First-principles data

Crystal & Space group & Functional & Calculated band-gap energy [eV] & measured \\
\hline
CsCl-type CsAu & Pm-3m & HSE06 hybrid DFT & 1.28 & band gap 2.5 eV \\